r²SCAN+D3(BJ)-ATM predicts that CaZnMg<sub>2</sub>O<sub>4</sub> (No. 25) has a static permittivity of 41.1.
LDA gives B1 MgSe a static permittivity of 16.9.
GGA-PBEsol predicts that SnSi<sub>5</sub>C<sub>6</sub> (No. 156) has a static permittivity of 11.1.
r²SCAN gives Mg2CdZn2Se5 (R3m) (+1% biaxial strain in the (0001) plane) a static permittivity of 8.7.
r²SCAN gives CaIrO3-type MgGeO<sub>3</sub> (+2% biaxial strain in the (010) plane, other dimensions held) a static permittivity of 40.3. When unstrained MgGeO3 (Pbca) is measured, the static permittivity is 6.8 (polycrystal, microwave dielectric measurement).
GGA-PBEsol predicts that Ga<sub>2</sub>AlP<sub>2</sub>Sb (No. 8) (remark: doubtful) has a static permittivity of 14.0.
r²SCAN+D3(BJ) predicts that LuTaSe<sub>4</sub> (No. 13) (remark: doubtful) has a static permittivity of 25.5.
r²SCAN predicts that CsMg<sub>4</sub>PAs<sub>2</sub> (No. 123) has a static permittivity of 12.2.
GGA-PBEsol predicts that CaCd2ZnTe4 (I-4) (remark: doubtful) has a static permittivity of 10.3.
r²SCAN gives ordered Ba<sub>0.5</sub>Ca<sub>0.5</sub>Ge<sub>2</sub>O<sub>5</sub> (No. 1) a static permittivity of 12.2.
r²SCAN predicts that CsSnSe<sub>3</sub> (No. 2) has a static permittivity of 9.9.
GGA-PBEsol gives ordered Na<sub>0.75</sub>Li<sub>1.25</sub>Te (No. 215) a static permittivity of 9.2.
GGA-PBEsol gives Sr<sub>4</sub>CaCdO<sub>6</sub> (No. 12) a static permittivity of 19.4.
GGA-PBEsol gives CaTiF6 (Fm-3m) a static permittivity of 6.5.
GGA-PBEsol predicts that AgCuAl<sub>2</sub>O<sub>4</sub> (No. 187) has a static permittivity of 10.1.
GGA-PBEsol gives rhombohedral BaTiO<sub>3</sub> (remark: doubtful: two programs disagree under PBEsol) a static permittivity of 56.9. Measurements on BaTiO3 (R3m) find a static permittivity of 500 (trigonal, 173 to 203 K, approximate, below 1e8 Hz).
r²SCAN gives RbK4AuP2 (R-3m) a static permittivity of 12.9.
GGA-PBEsol predicts that AgBC<sub>4</sub>N<sub>4</sub> (No. 215) has a static permittivity of 3.0.
GGA-PBEsol predicts that ordered Mg<sub>0.25</sub>Zn<sub>0.75</sub>F<sub>2</sub> (No. 71) has a static permittivity of 7.4.
r²SCAN gives RbPtO<sub>6</sub>Cl (No. 149) (-0.5% uniaxial strain along [0001]) a static permittivity of 8.3.
r²SCAN gives zincblende BeO a static permittivity of 6.9. In the lab, BeO (P63mc) shows a static permittivity of 6.9.
r²SCAN gives CsScCdI<sub>6</sub> (No. 149) a static permittivity of 8.0.
GGA-PBEsol predicts that CsVOBrCl<sub>3</sub> (No. 1) (+2% biaxial strain in the (100) plane) (remark: doubtful) has a static permittivity of 7.3.
GGA-PBEsol predicts that AcZn<sub>2</sub>VN<sub>4</sub> (No. 121) (-2% uniaxial strain along [001]) has a static permittivity of 22.8.